Simulation summary

At the r2SCAN meta-GGA level, Y2ZnN2S in R-3m shows a formation energy of -1.6 eV/atom.
According to r2SCAN meta-GGA, Zr2Al3 in #43 has a formation energy of -0.6 eV/atom. In the lab, Zr2Al3 (Fdd2) shows a formation enthalpy of -270 kJ/mol (Knudsen effusion).
According to r2SCAN+rVV10, Sr(N3)Cl in #11 has a magnetization M of 0.0 μB per atom.
At the r2SCAN meta-GGA level, minium (red lead) shows a magnetization M of 0.0 μB per atom.
At the PBEsol+DMFT at 600 K with a fixed double counting level, CoRh2Zn in #225 (double counting: fixed, kelvin: 600) shows a magnetic-ion share of the DMFT DOS at the gap edge where that share is smaller (0 if gapless or if a wide band sets the gap) of 0.0 %.
At the r2SCAN meta-GGA level, LiZr3Fe8 in P-4m2 shows a volume per atom of 14 Å³/atom.
At the r2SCAN+rVV10, averaged at 300 K level, NaFeSe2 in #15 shows an average effective mass of holes of 1.89 mₑ.
At the r2SCAN+rVV10 level, TiReOsSb in #129 shows a bulk elastic modulus of 256 GPa.
According to r2SCAN+rVV10, K8Li6Be6GeF30 in #143 has a formation energy of -3.3 eV/atom.
At the r2SCAN+rVV10 level, monoclinic zinc metasilicate pyroxene shows a calculated E_g of 4.2 eV.
According to r2SCAN meta-GGA, BaAuGe3 in I4mm has a ρ_ph(300 K) along the best-conducting direction (r2SCAN) of 14.83 μΩ·cm, a resistivity anisotropy ρ_max/ρ_min (r2SCAN) of 5.02, a r2SCAN electron-phonon resistivity at 77 K in the Ziman approximation of 3.66 μΩ·cm, a r2SCAN phonon-limited TCR at room temperature of 0.35 % per K, an electron momentum relaxation time at room temperature (Drude model) of 10.0 fs and a r2SCAN plasma frequency of 4.91 eV.
According to r2SCAN+rVV10, Li2ZnCl4 (lithium tetrachlorozincate) in #121 has an ε_s of 4.
At the r2SCAN meta-GGA level, TcIr2 in Cmcm shows an energy above the convex hull of competing phases of 9 meV atom⁻¹, an E_coh of 7.08 eV/atom and a density of states at the Fermi energy of 0.58 per eV per atom.
At the HSE06 hybrid DFT level, AgNO2 (silver nitrite) in #44 shows a calculated direct gap E_g^dir of 3.37 eV.
According to r2SCAN+U, RbLiNiF6 in F-43m has a magnetization M of 0.0 μB per atom.
According to DD-r2SCANH, ScPS4 (scandium thiophosphate) in #2 has a calculated E_g of 3.2 eV.
At the phonons alone in PBEsol, at 300 K level, ZrAs2 (zirconium diarsenide) in #129 shows a 300 K mean free path of conduction electrons of 8.1 nm.
According to DFT-LDA, LiLa3Bi5 in #193 has a theoretical density of 9.60 g/cc and a density of states at the Fermi energy of 0.62 per eV per atom.
At the r2SCAN meta-GGA level, the (001) surface of Sr2CuO2Cl2 (strontium copper oxychloride) in #139 shows a surface formation energy of 0.1 J/m^2.
At the HSE06 hybrid DFT level, SrCl2 (strontium chloride) in #62 shows a calculated E_g of 6.8 eV. Experiment gives SrCl2 (Fm-3m) a band gap of 7.5 eV.
At the r2SCAN meta-GGA level, CaLaMg2 in #225 shows a formation energy of -0.1 eV/atom.
At the GGA-PBE level, ZrBr2 (zirconium dibromide) in #164 shows a theoretical density of 4.84 g/cc, an energy above the convex hull of competing phases of 106 meV atom⁻¹, an E_coh of 4.20 eV/atom and a density of states at the Fermi energy of 0.43 per eV per atom. Measurements on ZrBr2 (phase not stated) find a density of 5 g/cm³.
At the GGA-PBEsol level, ZnAl2 in #62 (compare: mixture) shows a PBEsol band gap of 0.00 eV.
At the r2SCAN meta-GGA level, K2TeSe2 in #36 shows a theoretical density of 3.72 g/cc and an E_coh of 2.78 eV/atom.